| Compound | Symmetry | Functional | Average volume per atom [Å³/atom] | experiment |
|---|---|---|---|---|
| Ti5Te4 | I4/m | DFT-PBEsol | 20.7 | volume 21.65 Å³/atom (diffraction) |
| GaY | Cmcm | PET-OMAD-S (machine-learned potential) | 23.1 | volume 23.79 Å³/atom (diffraction) |
| Cu3CaSi4O12 | Im-3 | GAM | 8.7 | - |
| Sc4AsS3 | I4/mmm | DFT-r2SCAN | 18.4 | - |
| Al4NiPt2Ir | Fmm2 | PET-OMat-S (machine-learned potential) | 13.9 | - |
| Mo3VTa2 | P4/mmm | PET-MAD-S 1.6 (machine-learned potential) | 16.1 | - |
| GaAlNAs | Pmn21 | DFT-r2SCAN | 15.6 | - |
| VTiO4 | C2/m | PET-OMat-S (machine-learned potential) | 12.2 | - |
| Ru3Pd5Cr | Imm2 | MACE-MPA-0 (machine-learned potential) | 14.5 | - |
| Y2LaMg2 | Cmcm | PET-OMat-S (machine-learned potential) | 29.9 | - |
| Sn4Rh2LaCa | P-1 | DFT-PBEsol | 22.4 | - |
| InGa3V4O16 | C2 | DFT-r2SCAN | 10.0 | - |
| GaZnHf4 | P4/mcc | DFT-r2SCAN | 19.5 | - |
| Ni6Au2Pd3Mn | Pmm2 | MACE-MPA-0 (machine-learned potential) | 13.6 | - |
| In3MgSr | I-4m2 | WC | 27.6 | - |
| YC2 | Fmmm | rMS-RPBEl | 14.1 | YC2 (I4/mmm): volume 13.95 Å³/atom (diffraction) |